Calculated properties

We ran r2SCAN meta-GGA on GaFeO₃ [No. 155] (remark: not the ground state) and found that its largest local spin magnetic moment μ_spin is 3.901 μB. Measurements on GaFeO3 (Pna21) find an ordered moment of 3.9 μB (for Fe, Fe1 site).
When Fe₂Ag₄O₅ [No. 70] is calculated with PBE+U, the lattice constant a is 5.910 angstrom, the unit-cell edge length b is 9.122 angstrom and the c-axis length is 22.57 angstrom.
When PtPdSe4 [P21/c] (+2% uniaxial strain along [010]) is calculated with rev-vdW-DF2, the lattice constant a is 5.913 angstrom, the unit-cell edge length b is 7.947 angstrom, the c-axis length is 5.766 angstrom, the calculated density is 7.567 g cm⁻³, the average distance from each atom to its closest neighbor is 2.447 angstrom and the minimum distance from Se to its nearest neighbors is 2.439 angstrom.
We ran GW (G0W0@PBEsol) on GeSi2 [C2/m] (+1.5% biaxial strain in the (001) plane) and found that its calculated band gap E_g is 0.72 eV.
When Ge₂Sn [No. 119] is calculated with GFN1-xTB (tight binding), the V/N is 26.8 Å^3/atom.
We ran PET-OMat-S (machine-learned potential) on Mn2AlBi [Pmn21] and found that its compression modulus is 52 GPa.
When Hf₂CN [No. 166] (uniaxially strained by +0.75% along [0001]) is calculated with SevenNet-l3i5 (machine-learned potential), the V/N is 12.2 Å^3/atom.
We ran GW (G0W0@PBE) on SnSrNa₂O₄ [No. 187] (uniaxially strained by -1.6% along [0001]) and found that its calculated direct gap E_g,dir is 2.563 eV.
When Ba2ZrTiO6 [Fm-3m] (-0.5% uniaxial strain along [110]) is calculated with AM05 (remark: doubtful), the hole effective mass (harmonic mean over directions) is 1.137 mₑ.
We ran DFT (PBEsol) on YSc3InN5 [R3m] and found that its CBM effective mass is 0.36 mₑ.
We ran DFT (PBEsol) on Nb3CN2 [P-6m2] and found that its DOS near E_F (about ±0.2 eV) is 0.415 states/eV per atom.
When ordered ZnGa₀.₅Al₁.₅O₄ [No. 8] (-1.5% isotropic strain within the (010) plane) is calculated with DFT-LDA, the V/N is 9.7 Å^3/atom.
We ran DFT (PBE) on InAgCs₂Cl₆ double perovskite (+1.5% isotropic strain within the (001) plane) and found that its CBM effective mass is 0.29 mₑ.
When gamma-InSe [No. 160] (uniaxially strained by +1.5% along [112̄0]) is calculated with PET-MAD-S 1.6+D3(BJ) (machine-learned potential), the V/N is 29.4 Å^3/atom.
When PaYO₄ [No. 141] is calculated with DFT (PBEsol), the calculated band gap E_g is 2.92 eV.
When α-NiS [P63/mmc] (+1.2% biaxial strain in the (11-20) plane) is calculated with r2SCAN meta-GGA (remark: doubtful), the mean Fermi velocity ⟨v_F⟩ is 3.547 10⁵ m/s.